{"compound": "rhombohedral barium titanate", "system": "+3% biaxial strain in the (0001) plane", "method": "PBE", "mean in-plane normal stress in the tension-positive convention [GPa]": 6.839}
{"compound": "trigonal MgZnO₂", "space_group": "P3m1", "method": "GW (G0W0 from PBE)", "computed band gap [eV]": 3.46, "expt.": "MgZnO2 (alloy, P63mc): band gap = 4.5 eV (film)"}
{"compound": "Hf3TiO8", "space_group": "Immm", "system": "-1.5% uniaxial strain along [100]", "method": "PBEsol", "mean atomic volume [Å^3/atom]": 11.8}
{"compound": "monoclinic MnFe₂", "space_group": "C2/m", "system": "-1.2% uniaxial strain along [001]", "method": "PBEsol", "net magnetization [μB per atom]": 0.00}
{"compound": "Mg2TiO4", "space_group": "Fd-3m", "system": "on the lattice of Mg2SiO4", "method": "PBE", "computed band gap [eV]": 4.66}
{"compound": "orthorhombic perovskite sodium magnesium fluoride", "system": "+3% uniaxial strain along [100]", "method": "SevenNet-l3i5 (machine-learned potential)", "mean atomic volume [Å^3/atom]": 11.9, "expt.": "unstrained NaMgF3 (Pnma): volume = 11.28 Å³/atom (diffraction)"}
{"compound": "monoclinic Hf₂Ti₂Si₃Ge", "space_group": "Pm", "method": "PBE", "formation energy per atom [eV per atom]": -0.73}
{"compound": "MoCo2Ni", "space_group": "Pmm2", "method": "RPBE", "remark": "doubtful: it includes the strain energy of another functional's geometry", "formation energy per atom [eV per atom]": 0.08}
{"compound": "rhombohedral SrSnS₃", "space_group": "R3m", "method": "PBE", "formation energy per atom [eV per atom]": -0.74}
{"compound": "SnSi3C2Ge2", "space_group": "Pm", "system": "-1.6% biaxial strain in the (010) plane", "method": "PBE", "density of electronic states g(E) within roughly 0.2 eV on either side of the Fermi level [states/eV per atom]": 0.045}
{"compound": "trigonal zirconium molybdate (ZrMo₂O₈)", "space_group": "P3̄m1", "system": "+1.5% biaxial strain in the (0001) plane", "method": "PBE+D3(BJ)", "remark": "doubtful", "c-axis lattice parameter [angstrom]": 5.513}
{"compound": "cubic La₄Rh₃", "space_group": "I4̄3d", "system": "+1.5% biaxial strain in the (110) plane", "method": "MACE-MPA-0 (machine-learned potential)", "mean atomic volume [Å^3/atom]": 26.4, "expt.": "unstrained La4Rh3 (I-43d): volume = 25.70 Å³/atom (diffraction)"}
{"compound": "tetragonal BaCuSnO₄", "space_group": "I4mm", "system": "at 8 GPa", "method": "PBEsol", "remark": "doubtful", "density of electronic states g(E) within roughly 0.2 eV on either side of the Fermi level [states/eV per atom]": 0.140}
{"compound": "zincblende hafnium nitride", "method": "PBE", "remark": "doubtful", "Fermi velocity averaged over the Fermi surface [10⁵ m/s]": 7.517}
{"compound": "hexagonal RbAu₅", "space_group": "P6/mmm", "method": "revPBE", "density of electronic states g(E) within roughly 0.2 eV on either side of the Fermi level [states/eV per atom]": 0.223}
{"compound": "tetragonal Pb₂HfZrO₆", "space_group": "P4/mmm", "system": "on the lattice of Pb2HfTiO6", "method": "PBE", "electron effective mass m* [m0]": 0.26}